Computed values

| crystal | space group | measured | method | remark | result |
|---|---|---|---|---|---|
| wurtzite BeS | P63mc | - | PBE | - | calculated direct band gap 5.090 eV |
| omega-Ta | P6/mmm | - | PBEsol | - | electronic DOS in a window of about ±0.2 eV centered on the Fermi energy 1.040 states/eV per atom; average Fermi velocity 4.587 10⁵ m/s; c11 301.2 GPa; c12 187.3 GPa; c13 89.74 GPa; c33 449.6 GPa |
| hexagonal lithium hydride | P63/mmc | LiH (Fm-3m): shear modulus 36.5 GPa (polycrystal, 298 K, 7Li isotope, Voigt average of single-crystal constants, ultrasound), Young's modulus 79.3 GPa (polycrystal, 298 K, 7Li isotope, Voigt average of single-crystal constants, ultrasound), Poisson's ratio 0.106 (isotropic average of measured elastic constants) | PBE | - | G_Hill 21.00 GPa; VRH Young's modulus 51.03 GPa; Poisson's ratio ν_H in the Hill approximation 0.215 |
| tetragonal Ni5Zn4Ga | P4/m | - | PBE | without LO-TO splitting | highest phonon wavenumber at q = 0 (without LO–TO splitting) 240 cm^-1 |